Calculated properties

CoCr3S6 [R-3] | DFT-r2SCAN | V/N: 16.4 Å3/atom
Li4ZrS4 [No. 12] | DFT-r2SCAN | V/N: 19.2 Å3/atom
POCl3 [P21/c] | r2SCAN+D4 | V/N: 24.9 Å3/atom
BaSrI3 [No. 36] | DFT-r2SCAN | V/N: 43.9 Å3/atom
Sr4Fe3ZrO12 [No. 148] | r2SCAN+U | V/N: 12.1 Å3/atom
Lu2CTe [No. 164] | r2SCAN+rVV10 | V/N: 20.4 Å3/atom
wurtzite CuH | DFT-r2SCAN | V/N: 7.9 Å3/atom [expt.: volume = 8.36 Å³/atom (diffraction)]
Tl2HgO2 [P-3m1] | r2SCAN+rVV10 | V/N: 22.4 Å3/atom
MgSiO3 [No. 167] | DFT-PBE | V/N: 8.5 Å3/atom [expt.: MgSiO3 (Pbca): volume = 10.39 Å³/atom (diffraction)]
Pb2InBr3Cl2 [No. 108] | r2SCAN+rVV10 | V/N: 29.2 Å3/atom
Lu3CN [C2/m] | DFT-HSE06 | V/N: 17.6 Å3/atom
ThPt2Cu [No. 62] | DFT-r2SCAN | V/N: 18.3 Å3/atom
Ba2FeCl6 [No. 225] | DFT-PBE | V/N: 25.9 Å3/atom
rhombohedral RbGeI3 [No. 160] | r2SCAN+rVV10 | V/N: 41.2 Å3/atom [expt.: RbGeI3 (Pm-3m): volume = 43.07 Å³/atom (diffraction)]
YScH2Br4 [No. 6] | r2SCAN+rVV10 | V/N: 20.7 Å3/atom
NpRu [No. 221] | DFT-PBE | V/N: 19.1 Å3/atom
BaZn(CO3)2 [No. 148] | PBE0 | V/N: 12.6 Å3/atom
NiMn2GeO6 [R3] | r2SCAN+rVV10 | V/N: 9.7 Å3/atom
Fe4OS3 [No. 99] | r2SCAN+rVV10 | V/N: 17.4 Å3/atom
Sc2OS [No. 194] | DFT-PBE | V/N: 14.3 Å3/atom
TiTaN2 [No. 194] | DFT-PBE | V/N: 10.2 Å3/atom
CrIr2O6 [P42/mnm] | r2SCAN+U | V/N: 10.4 Å3/atom
Li4Fe3MoO8 [No. 166] | r2SCAN+U | V/N: 9.4 Å3/atom
NaLi2TaTe4 [No. 111] | r2SCAN+rVV10 | V/N: 39.9 Å3/atom
Li2Bi2Ta2O9 [No. 55] | DFT-r2SCAN | V/N: 13.8 Å3/atom
MnCoRuSb [No. 216] | DFT-r2SCAN | V/N: 14.3 Å3/atom
Y2Pt3Zn [R-3m] | DFT-r2SCAN | V/N: 18.4 Å3/atom
AgBaTeF [P4/nmm] | DFT-r2SCAN | V/N: 25.1 Å3/atom
Ca2BiInO6 [R-3] | r2SCANh | V/N: 13.5 Å3/atom
Si3AsP2 [No. 189] | r2SCAN+rVV10 | V/N: 23.1 Å3/atom
AgVF7 [No. 4] | r2SCAN+U | V/N: 15.1 Å3/atom
β-SnSe [Cmcm] | vdW-DF-cx | V/N: 25.9 Å3/atom [expt.: SnSe (Fm-3m): volume = 27.27 Å³/atom (diffraction)]